Simulation summary

1. InGa5P5As in P3m1: GGA-PBE (remark: doubtful) static relative permittivity 13.9
2. orthorhombic ZrO$_{2}$ (zirconium oxide) in Pca2$_{1}$, orthorhombic: GGA-PBE calculated bandgap 3.93 eV; vs experiment: ZrO2 (P21/c): band gap = 5.5 eV